According to PBE+U, brownmillerite-type Co2O5Sr2 [Ima2] has a bulk modulus B of 86 GPa.
At the revTPSS level, rock-salt RbCl [Fm-3m] shows a bulk modulus B of 14 GPa. When RbCl (Fm-3m) is measured, the bulk modulus is 15.6 GPa (rocksalt, 293 K).
At the RPBE level, gallium(III) nitride shows a bulk modulus B of 161 GPa. When GaN (P63mc) is measured, the bulk modulus is 188 GPa (hexagonal).
At the AM05 level, B1 potassium fluoride shows a bulk modulus B of 29 GPa. In experiments on it, the bulk modulus is 30.2 GPa (NaCl structure).
At the revPBE+D3 level, Y-124 [Cmmm] shows a bulk modulus B of 110 GPa. In the lab, it shows a bulk modulus of 106 GPa (Birch equation fit to low-pressure data, with B'=39, neutron diffraction under pressure).
At the HSE06+D3 level, fcc strontium shows a bulk modulus B of 12 GPa. Measurements on it find a bulk modulus of 11.6 GPa (fcc).
At the AM05 level, B1 lithium chloride shows a bulk modulus B of 31 GPa. Measurements on it find a bulk modulus of 31.5 GPa (NaCl type).
At the LAK, Reuss's bound, as under hydrostatic pressure level, rhodochrosite (manganese(II) carbonate) [R-3c] shows a bulk modulus B of 108 GPa. In experiments on it, the bulk modulus is 108 GPa (compression equation of state).
At the BLYP level, zinc-blende CdS [F-43m] shows a bulk modulus B of 46 GPa. When CdS (P63mc) is measured, the bulk modulus is 62 GPa.
According to DFT-LDA, yttrium orthoaluminate [Pnma] has a bulk modulus B of 217 GPa. In the lab, it shows a bulk modulus of 192 GPa (isothermal equation of state from diffraction to 8.8 GPa).
At the PBE+D3 level, post-perovskite CaO3Pt shows a bulk modulus B of 159 GPa.
According to optB88-vdW, pyrite FeS2 [Pa-3] has a bulk modulus B of 153 GPa. Experiment gives it a bulk modulus of 142.7 GPa (295 K, Voigt-Reuss-Hill average of measured elastic constants).
At the r2SCAN+D3 level, lutetium nickel borocarbide [I4/mmm] shows a bulk modulus B of 209 GPa.
According to rVV10, B2 cesium bromide has a bulk modulus B of 19 GPa. Experiment gives it a bulk modulus of 15.9 GPa (single crystal, 293 K, from single-crystal elastic constants).
According to r2SCAN0, AlNTi2 [P63/mmc] has a bulk modulus B of 185 GPa. When AlNTi2 (P63/mmc) is measured, the bulk modulus is 169 GPa (MAX phase).
At the rVV10, Reuss's bound, as under hydrostatic pressure level, CsH2PO4 [P21/m] shows a bulk modulus B of 25 GPa.
According to revPBE, EuGe3Ir [I4mm] has a bulk modulus B of 87 GPa. In the lab, it shows a bulk modulus of 100 GPa (powder, 295 K, synchrotron XRD to 38 GPa in neon).
At the DFT-LDA level, α-Sr3(PO4)2 [R-3m] shows a bulk modulus B of 110 GPa. Experiment gives it a bulk modulus of 89.5 GPa (powder, room-temperature synchrotron XRD in multianvil press to 20 GPa).
At the PBE0 level, rhombohedral bismuth(III) telluride shows a bulk modulus B of 17 GPa. When it is measured, the bulk modulus is 28.1 GPa (powder, equation-of-state fit below 3.2 GPa).
At the revPBE level, perovskite sodium manganese trifluoride shows a bulk modulus B of 52 GPa.
According to HSE06 hybrid DFT, boron suboxide [R-3m] has a bulk modulus B of 241 GPa. As measured, it has a bulk modulus of 230 GPa (polycrystal).
At the r2SCANh level, skutterudite cobalt triarsenide shows a bulk modulus B of 127 GPa. In experiments on it, the bulk modulus is 101 GPa (skutterudite).
According to SCAN, LiIn [Fd-3m] has a bulk modulus B of 37 GPa. Measurements on LiIn (Fd-3m) find a bulk modulus of 39 GPa (NaTl type).
According to r2SCAN0, BiMn2O5 [Pbam] has a bulk modulus B of 152 GPa. In experiments on it, the bulk modulus is 138 GPa (synchrotron powder XRD in diamond anvil cell).